{"formula": "Nb2Ti3W3N8", "sg": "P3m1, no. 156", "case": "+3% biaxial strain in the (0001) plane, other dimensions held", "xc": "DFT (r2SCAN)", "near-Fermi-level density of states (DOS, window half-width ≈ 0.4 eV) [states/eV per atom]": 0.348, "ΔE vs. the undeformed cell [meV atom⁻¹]": 42.38, "mean in-plane stress σ∥ (positive = tensile) [GPa]": 21.08}
{"formula": "vacancy-ordered double perovskite rubidium hafnium chloride", "sg": "Fm-3m, no. 225", "xc": "PET-OMat-S+D3(BJ) (machine-learned potential)", "V/N [Å³ per atom]": 29}
{"formula": "MnP-type nickel germanide", "xc": "DFT (LDA)", "near-Fermi-level density of states (DOS, window half-width ≈ 0.2 eV) [states/eV per atom]": 0.302}
{"formula": "MoReS4", "sg": "P-6m2, no. 187", "xc": "PBE+D3(BJ)", "V/N [Å³ per atom]": 17}
{"formula": "cubic PbHfO3", "sg": "Pm-3m", "case": "started as Pm-3m", "lab value": "PbHfO3 (perovskite, Pbam): band gap 3.4 eV (optical measurement)", "xc": "HSEsol", "calculated direct gap Eg,dir [eV]": 3.417}
{"formula": "CsLuS2", "sg": "R-3m, no. 166", "xc": "DFT-PBEsol", "remark": "without LO-TO splitting", "highest phonon wavenumber at q = 0 (without LO–TO splitting) [1/cm]": 279}
{"formula": "Na3Li3Cl4I2", "sg": "P2/m, no. 10", "xc": "HSE06@PBE", "calculated electronic band gap [eV]": 4.0}
{"formula": "Cd2Hg2SeTe3", "sg": "R3m, no. 160", "case": "+1.5% biaxial strain in the (0001) plane", "xc": "Stillinger-Weber (force field)", "V/N [Å³ per atom]": 33}